When tetragonal RuIn₂ [P4/mmm, #123] is calculated with DFT (r2SCAN), the a is 4.554 Å and the cell length c is 3.045 Å. In the lab, GeTe (Fm-3m) shows a volume of 26.81 Å³/atom (diffraction). When monoclinic GeTe (germanium monotelluride) [C2/m, #12] is calculated with r2SCAN+D3(BJ), the mean atomic volume is 31 Å^3/atom.